Crystal & Space group & Case & observed & Method & Remark & Result \\
\hline
Al4As3Sb & Pmm2 & -0.5% biaxial strain in the (001) plane & - & DFT-PBEsol & - & lowest optical phonon at the zone centre (negative if imaginary) 63.58 cm⁻¹; mean lattice thermal conductivity at 300 K 35.99 W/(m K); mean lattice thermal conductivity at 300 K with a single isotope of each element 36.36 W/(m K) \\
ZnHfO$_{3}$ & R$\bar{3}$, No. 148 & - & - & SCAN+rVV10 & doubtful: the cell isn't fully relaxed & energy of formation -2.94 eV per atom \\
AgNi$_{2}$VS$_{4}$ & P$\bar{4}$2m, No. 111 & ε_[110] = +2.4%, uniaxial & - & DFT-HSE06 & - & volume 22.3 Å³ per atom \\
Te$_{2}$Se & R3m, No. 160 & 0.5 GPa & - & HSE06+D3(BJ) & - & volume 27.9 Å³ per atom \\
VInO$_{3}$ & R$\bar{3}$, No. 148 & - & - & CHGNet 0.3.0 (machine-learned potential) & - & lowest optical phonon at the zone centre (negative if imaginary) 94.02 cm⁻¹ \\
BaMgZn$_{2}$ & Amm2, No. 38 & - & - & WC & - & density of states within about 0.2 eV of the Fermi level 0.559 states/eV per atom; mean Fermi velocity 5.075 10⁵ m/s \\
BiCuO$_{4}$ & Cmmm, No. 65 & biaxially strained by -0.5% in the (001) plane & - & DFT-PBEsol & - & lowest optical phonon at the zone centre (negative if imaginary) 109.1 cm⁻¹ \\
GaAlNAs & P3m1, No. 156 & - & - & DFT-PBEsol & - & volume 16.4 Å³ per atom \\
MgHg$_{2}$Se$_{2}$Te & Cmc2$_{1}$, No. 36 & - & - & PET-OMat-S (machine-learned potential) & - & shear modulus (Hill average) 11.78 GPa; Young's modulus (Hill average) 32.13 GPa; Poisson's ratio (Hill average) 0.364; longitudinal speed of sound in a polycrystal 2.961 km/s; transverse speed of sound in a polycrystal 1.370 km/s; elastic Debye temperature 145.7 K \\
Pd$_{3}$CuSn$_{2}$ & P4/mmm, No. 123 & - & - & PBEsol+SOC & - & density of states within about 0.2 eV of the Fermi level 0.463 states/eV per atom \\
Hf2Ti3Mn & R-3m & - & - & DFT-r2SCAN & - & lowest optical phonon at the zone centre (negative if imaginary) 103.1 cm⁻¹ \\
fergusonite LaNbO4 & C2/c & - & optical gap = 4.35 eV (from a fit that allows for excitons, at an unstated temperature, by diffuse reflectance, on a powder) & r2SCAN+SOC & - & theoretical band gap 4.30 eV \\
Zr$_{3}$TaC$_{2}$N$_{2}$ & R$\bar{3}$m, No. 166 & biaxially strained by -3% in the (0001) plane & - & DFT-PBEsol & - & density of states within about 0.2 eV of the Fermi level 0.291 states/eV per atom; energy relative to the unstrained cell 36.89 meV/atom; mean in-plane stress, positive in tension -17.21 GPa \\
hexagonal hafnium diboride & - & - & volume = 9.90 Å³/atom (diffraction) & DFT-r2SCAN & - & volume 9.9 Å³ per atom \\
K$_{2}$CdThTeS$_{3}$ & Pm, No. 6 & - & - & r2SCAN+D4 & - & hole mass (harmonic mean over directions) 0.577 m_e; energy of mixing from K2CdThTe4 and K2CdThS4 in the P2/m structure -7.323 meV/atom \\
AgCuMnSiTe$_{4}$ & I$\bar{4}$, No. 82 & - & - & DFT-PBEsol & - & lowest optical phonon at the zone centre (negative if imaginary) 37.23 cm⁻¹ \\
CsK$_{2}$InCl$_{6}$ & R3, No. 146 & - & - & LAK & - & theoretical smallest direct gap 4.718 eV \\
In$_{4}$AlP$_{3}$Sb$_{2}$ & Imm2, No. 44 & 4 GPa & - & DFT-HSE06 & without LO-TO splitting & top optical phonon 397 cm⁻¹ \\
Mg$_{2}$Pb$_{3}$S$_{5}$ & R$\bar{3}$m, No. 166 & ε_[1$\bar{1}$00] = -2%, uniaxial & - & DFT-r2SCAN & - & theoretical smallest direct gap 1.315 eV \\
Na$_{2}$MgZnAs$_{2}$ & P$\bar{4}$m2, No. 115 & - & - & LDA+SOC & - & mean electron mass 0.05 electron masses \\
Ag$_{3}$Al & I4/mmm, No. 139 & - & - & MS-PBEl & - & energy of formation -0.12 eV per atom \\
LuY$_{4}$ & I4/m, No. 87 & - & - & rVV10 & - & density of states within about 0.2 eV of the Fermi level 1.623 states/eV per atom \\
Mg$_{4}$IrRhGe$_{2}$ & P$\bar{6}$m2, No. 187 & - & - & DFT-PBEsol & - & bulk modulus 103 GPa \\
Lu$_{2}$AsBi & R$\bar{3}$m, No. 166 & - & - & optB88-vdW & - & energy of formation -1.12 eV per atom \\